Compound  Space group  Case  Functional  Remark  Result  measured
fcc Ta  -  -  PBEsol+SOC  -  V/N 18.2 Å³/atom  Ta (P-421m): volume = 18.41 Å³/atom (diffraction)
θ-TaN  P-6m2  +1.2% biaxial strain in the (0001) plane  DFT (PBE)  -  V/N 11.2 Å³/atom  unstrained TaN (P-6m2): volume = 10.78 Å³/atom (diffraction)
ZrCl4  P2/c, No. 13  [001]–[010] shear strain: +3.6%  HSE06 hybrid DFT  -  calculated electronic band gap 4.84 eV  -
face-centered cubic Co  -  -  r2SCAN meta-GGA  -  near-Fermi-level density of states (DOS, window half-width ≈ 0.2 eV) 0.662 states/eV per atom; average band velocity magnitude at E_F 5.407 10⁵ m/s; spin polarization near E_F -60.77 %; largest atomic spin magnetic moment 1.967 μ_B  Co (cubic close-packed (fcc), nanocrystalline, Fm-3m): ordered moment = 1.8 μB (film, 21.6 nm, for Co, 300 K, SQUID magnetometry)
Re2SSe3  P3m1, No. 156  fixed W2SSe3 cell  PBE+D3(BJ)  -  average nearest-neighbour interatomic distance 2.482 Å; mean Re-site bond distance (CN = 6) 2.503 Å  -
Sn3GeSi2N8  Pm, No. 6  under uniaxial strain of +1.5% in the [010] direction, other dimensions fixed  DFT (PBE)  doubtful  hole effective mass (harmonic mean over directions) 1.719 m_0  -
GaSc4N5  I4/m  -  PET-OMat-S (machine-learned potential)  -  V/N 11.3 Å³/atom  -
Ti2SrBaO6  Pmm2, No. 25  -  r2SCAN+rVV10  -  formation enthalpy -3.52 eV atom⁻¹  -
cuprite Cu2O  -  -  r2SCAN+rVV10  -  Poisson's ratio (Hill) 0.486; longitudinal wave velocity of the polycrystalline aggregate 4.649 km s⁻¹; shear sound speed (polycrystalline) 0.765 km s⁻¹; θ_D from elastic constants 111.5 K  Poisson's ratio = 0.454 (single crystal, ultrasonic), longitudinal speed of sound = 4.5 km/s (single crystal), Debye temperature = 185 K (cuprite, low-temperature limit)
Rb2Ni3HfF12  R-3m  -  PBE+U  -  V/N 16.7 Å³/atom  -
CuInP2Se6  -  sheet, +2% uniaxial strain along a shortest lattice vector  HSE06 hybrid DFT  -  VBM depth below vacuum 5.76 eV  -
B2NSb  P3m1  -  DFT (PBE)  -  formation enthalpy 0.80 eV atom⁻¹  -
AlSc2N3  Immm, No. 71  -  PW91  -  calculated electronic band gap 0.53 eV  -
Al5P3Sb2  R3m, No. 160  fixed Al5P3As2 cell  PBE+D3(BJ)  doubtful: the gap is so narrow that the bands may be crossed or inverted  calculated electronic band gap 0.04 eV  -
WF3  R-3c, No. 167  -  DFT (PBE)  -  near-Fermi-level density of states (DOS, window half-width ≈ 0.2 eV) 1.008 states/eV per atom  -
TiAl2PbO6  I-42m, No. 121  -  PBE0  -  calculated electronic band gap 2.48 eV  -
WMoSe4  P-6m2  +0.8% biaxial strain in the (0001) plane  PBE+D3(BJ)  doubtful  average ε_∞ 13.79; long-wavelength index of refraction (isotropic average) 3.713  -
W2O3Se3  Cmm2, No. 35  -  PET-OMat-S+D3(BJ) (machine-learned potential)  -  V/N 26.6 Å³/atom  -
galena (PbS)  Fm-3m  -  DFT (PBEsol)  -  bulk modulus B_0 60 GPa  bulk modulus = 52.9 GPa
Zn2Cd2TeSe3  Fmm2, No. 42  -  PET-OMat-S (machine-learned potential)  -  formation enthalpy -0.60 eV atom⁻¹  -
NiPdPtFe  Pmmm, No. 47  at a pressure of 16 GPa  r2SCAN meta-GGA  -  total magnetic moment per atom 1.24 μB per atom  -
Ru3VZr2Si3  Amm2, No. 38  -  SCAN  -  near-Fermi-level density of states (DOS, window half-width ≈ 0.2 eV) 0.460 states/eV per atom; spin polarization near E_F 22.69 %; largest atomic spin magnetic moment 1.494 μ_B  -
SnSi7  Amm2, No. 38  (001) in-plane biaxial strain of -2%  GFN1-xTB (tight binding)  -  lowest zone-center optical phonon frequency (negative if imaginary) 40.95 cm⁻¹  -
α-Hf  -  -  DFT (PBEsol)  -  V/N 21.7 Å³/atom  volume = 22.38 Å³/atom (diffraction)